First-principles data

1. rhombohedral Co₄P₄SeS₃ in R3: DFT-HSE06 calculated lowest direct band-gap energy E_dir 2.334 eV
2. Rb2LiAgThO4 in Cm: r2SCAN+D3(BJ) effective mass of electrons 0.73 mₑ
3. tetragonal Hf₂CB in I4₁/amd, keeping the Hf₂CN lattice: DFT-r2SCAN ρ(300 K) 6.3 μΩ·cm
4. α-silver gallium oxide in R3̄m: AFQMC cohesive energy of the solid 4.252 eV atom⁻¹
5. orthorhombic Hg₂Cd₂MgTe₅ in Imm2: DFT-r2SCAN mean atomic volume 35.1 Å^3/atom
6. Al3AsSb2 in Imm2: DFT-r2SCAN (remark: without LO-TO splitting) highest-frequency Γ mode without LO–TO splitting 346 cm-1
7. tetragonal Hf₂Ge in I4/mcm, -2% (001) biaxial strain: DFT-r2SCAN (remark: doubtful) total energy per atom referenced to zero strain 15.56 meV atom⁻¹
8. rhombohedral Mo₂Ti₃ in R3̄m, +2% (0001) biaxial strain: DFT-HSE06 (remark: without LO-TO splitting) highest-frequency Γ mode without LO–TO splitting 262 cm-1
9. tetragonal BeCdSi₂Bi₄ in I4̄: DFT-PBEsol min. optical phonon freq. at Γ (imag. as negative) 31.34 cm-1
10. rhombohedral ScCsSe₂ in R3m: DFT-r2SCAN (remark: doubtful) hole effective mass (harmonic mean over directions) 0.483 mₑ
11. Rh3In in I4/mmm: DFT-PBEsol formation enthalpy -0.16 eV atom⁻¹
12. tetragonal AlNiRh₂ in P4/mmm: DFT-HSE06 single-crystal elastic constant C13 190.9 GPa, single-crystal elastic constant C33 302.9 GPa, single-crystal elastic constant C44 158.7 GPa, Poisson's ratio (Hill) 0.294, v_L (polycrystal) 6.278 km/s, aggregate shear-wave velocity V_S 3.393 km/s
13. rhombohedral TiAl₂MgO₆ in R3: MACE-MPA-0 (machine-learned potential) formation enthalpy -3.09 eV atom⁻¹
14. cubic TiNH in F4̄3m, keeping the ZrNH lattice: DFT-HSE06 (remark: without LO-TO splitting) highest-frequency Γ mode without LO–TO splitting 866 cm-1
15. cubic PdCo₃N in Pm3̄m: vdW-DF-cx N(E) within ~0.2 eV of E_F 1.065 states/eV per atom, DOS spin polarization near E_F -62.81 %, maximum local spin moment 1.521 μB [measured: PdCo3N (Pm-3m): ordered moment 1.2 μB (film, for Co, magnetometry)]
16. Mg2Hg2Se3Te in R3m, +2% biaxial strain in the (11-20) plane: r2SCANh calculated band-gap energy 0.74 eV